Simulation summary

crystal  symmetry  case  theory  remark  total magnetic moment per atom [Bohr magnetons per atom]  experiment
MoVO5  #85  +2.4% biaxial strain in (001), no Poisson relaxation  HSE06  -  0.1  -
BiInCo4  #187  at 3 gigapascals  SCAN  doubtful: the run may have ended in a false, metastable or unconverged electronic or spin state  0.8  -
Pt2FeRe  #47  -  r²SCAN  not the ground state  0.0  -
VCa3LiO6  #167  -  PBE+U  -  0.0  -
GdFe4Al8  I4/mmm  -2.4% biaxial strain in the (001) plane, other dimensions held  r²SCAN  -  1.0  -
Mo2VTaSe8  #187  -  optB88-vdW  -  0.1  -
Ag5CrMg2C2  #127  -  PBE  -  0.0  -
RhK2F6  #164  -  AM05  -  0.1  -
TiNiO3  #161  -  HSE06  -  0.0  TiNiO3 (R-3): saturation moment per atom = 0.446 μB (in a saturating field, 1.5 K, pulsed-field magnetisation)
CoMn  #123  -  PBE+rVV10L  -  0.0  -
Hg3CoGd8  #186  -  PBE+U  -  4.9  -
Mn2HgCdS4  #156  with the lattice vectors of CdHgZn2S4  HSE06  -  1.2  -